PBEsol run on rock-salt NaF in Fm-3m, Ag_Na, 1 out of 16 finished: lattice constant a = 4.656 Å, mean distance from the doped site to its 6 nearest neighbours = 2.412 Å, change in volume per atom = 1.541 %
PBE run on Cd2Zn2S3Se in Pm, In substituting for Cd (next to 2 S and 2 Se), 12.5% In finished: lattice constant a = 6.771 Å, lattice constant b = 4.063 Å, lattice constant c = 7.038 Å, mean distance from the doped site to its 4 nearest neighbours = 2.569 Å, change in volume per atom = 1.260 %
PBEsol run on wurtz-stannite Li2CdGeO4 finished: lattice constant a = 6.612 Å, lattice constant b = 5.473 Å, lattice constant c = 5.147 Å, density = 4.688 g/cm³, mean distance to the nearest neighbour = 1.865 Å, mean distance from Ge to its 4 nearest neighbours = 1.772 Å; vs experiment: a = 6.64, b = 5.47, c = 5.13 Å (diffraction, on the paper's own axes)
PBE run on Ti4C3N in Pm-3m, O substituting for N, 1 in 4 finished: lattice constant a = 4.311 Å, mean distance from the doped site to its 6 nearest neighbours = 2.210 Å, change in volume per atom = 0.158 %
r2SCAN+rVV10 run on ScGeSbTe4 in R3m, Sn_Sb, 1 out of 4 finished: lattice constant a = 4.152 Å, lattice constant c = 42.31 Å, mean distance from the doped site to its 6 nearest neighbours = 3.125 Å, change in volume per atom = -0.166 %
PBE+D3(BJ) run on Sn2PtSe6 in P-3m1, Al substituting for Sn, 1 in 8 finished: lattice constant a = 3.814 Å, lattice constant c = 16.39 Å, mean distance from the doped site to its 6 nearest neighbours = 2.598 Å, change in volume per atom = -2.352 %
PBE run on LiPF6 in R-3, Sn_P, +3% biaxial strain in the (0001) plane (indexed on the ordered cell), 1 in 4 finished: lattice constant a = 5.219 Å, lattice constant c = 13.28 Å, mean distance from the doped site to its 6 nearest neighbours = 1.991 Å, change in volume per atom = 5.356 %
PBE run on RbCu4S3 in P4/mmm finished: lattice constant a = 3.939 Å, lattice constant c = 9.547 Å; vs experiment: a = 3.928, c = 9.43 Å (KCu4S3 type, single crystal, X-ray diffraction)
r²SCAN run on Cd8S5Se3 in P3m1, Al substituting for Cd (site 7 of 8), 12.5% Al finished: lattice constant a = 4.232 Å, lattice constant c = 27.16 Å, mean distance from the doped site to its 4 nearest neighbours = 2.502 Å, change in volume per atom = -1.156 %
r²SCAN run on Sc2O3 in R-3c finished: lattice constant a = 5.348 Å, lattice constant c = 14.27 Å, density = 3.887 g/cm³, mean distance to the nearest neighbour = 2.072 Å, shortest distance between two atoms = 2.072 Å; vs experiment: Sc2O3 (body-centred cubic, Ia-3): density = 3.864 g/cm³
PBEsol run on Mg2GeSiO6 in R3 finished: lattice constant a = 4.862 Å, lattice constant c = 13.66 Å
PBEsol run on TiNiSi2 in P4/mmm, Zr substituting for Ti, 25% Zr finished: lattice constant a = 3.809 Å, lattice constant c = 3.555 Å, mean distance from the doped site to its 12 nearest neighbours = 2.702 Å, change in volume per atom = 3.764 %
PBEsol run on AuInTe2 in R3m finished: lattice constant a = 4.545 Å, lattice constant c = 21.93 Å
PBEsol run on In6AlP3Sb4 in Cm, Zn_In (site 4 of 6), 1 out of 18 finished: lattice constant a = 7.507 Å, lattice constant b = 4.329 Å, lattice constant c = 25.36 Å, mean distance from the doped site to its 4 nearest neighbours = 2.517 Å, change in volume per atom = -1.423 %
PBEsol run on ordered Ga0.5Al0.5As in Cm, Se_As (site 1 of 4), biaxially strained by -0.8% in (100) (hexagonal {0001}), doped with 12.5% selenium finished: lattice constant a = 14.99 Å, lattice constant b = 3.983 Å, lattice constant c = 6.884 Å, mean distance from the doped site to its 4 nearest neighbours = 2.539 Å, change in volume per atom = 0.712 %
PBEsol run on ScIn2Al3N6 in P31m finished: lattice constant a = 5.685 Å, lattice constant c = 5.435 Å